Calculated properties

compound & symmetry & case & theory & remark & result & expt. \\
\hline
B19 TiPd & #51 & biaxial ε$_∥$ = +1.2%, (100) plane & HSE12 & - & volume 15.5 Å³ per atom & unstrained TiPd (Pm-3m): volume = 16.08 Å³/atom (diffraction) \\
orthorhombic LaYMo$_2$N$_6$ & #38 & - & HSEsol+SOC & - & calculated smallest direct gap 1.938 eV & - \\
CdPbSeTe & P3m1 & at 1.5 GPa & r2SCAN+rVV10 & - & volume 31.9 Å³ per atom & - \\
orthorhombic In$_2$Ga$_3$AsSb$_4$ & #44 & - & PET-OMat-S (machine-learned potential) & without LO-TO splitting & highest zone-center phonon 213 cm⁻¹ & - \\
tetragonal Cd$_6$SeTe$_5$ & #115 & - & Stillinger-Weber (force field) & - & volume 32.9 Å³ per atom & - \\
orthorhombic TiZn$_5$ & #65 & lattice fixed to that of HfZn$_5$ & PBEsol+DMFT & - & largest lasting moment of a d shell in the paramagnet 0.460 μB; largest instantaneous moment of a d shell 1.835 μB; mass enhancement of the quasiparticles 1.310 & - \\
In2AlP2As & P-3m1 & - & r2SCAN & - & resistivity times mean free path, ρλ (along c) 16.24 10⁻¹⁶ Ω m² & - \\
tetragonal Ba$_2$Sr$_2$Zn & #123 & - & r2SCAN & - & calculated band gap 0.00 eV & - \\
orthorhombic B$_2$NP & #31 & - & PBEsol & - & elastic Debye temperature 1271 K; hole mass (harmonic mean over directions) 0.372 m_e & - \\
rhombohedral Sc$_2$AsPO$_6$ & #160 & - & r2SCAN & - & static dielectric constant 9.1 & - \\
monoclinic Hg$_2$Zn$_2$Se$_3$Te & #8 & (001) plane strained biaxially by +2.4%, remaining dimensions unchanged & HSE06 & - & calculated smallest direct gap 0.598 eV & - \\
trigonal Fe$_2$CoIr$_6$ & #162 & - & HSE06 & - & magnetic moment 0.98 μB per atom & - \\